First-principles data

ZnCs4Sb2 in R-3m, no. 166 by B1WC -> calculated band gap 1.70 eV
ordered Cd0.5Zn0.5S0.5Se0.5 in P3m1, no. 156 by mTASK -> calculated band gap 2.62 eV; vs experiment: Cd0.5Zn0.5S0.5Se0.5 (wurtzite, P63mc): band gap 2.43 eV (film, 300 K, optical transmission)
lanthanum disulfide (LaS2) in P21/c, no. 14, constrained to the LaSe2 lattice by HSE06 hybrid DFT -> calculated band gap 1.61 eV
Al4Sr in I4/mmm, no. 139 by AM05 -> calculated band gap 0.00 eV